Calculated properties

Crystal & Space group & Theory & Cell volume per atom [Å³ per atom] & experimental value \\
\hline
Sr3PbO4 & Amm2 & N12-SX & 17.6 & - \\
zinc-blende MgTe & - & vdW-DF2 & 36.3 & MgTe (P63mc): volume 33.00 Å³/atom (diffraction) \\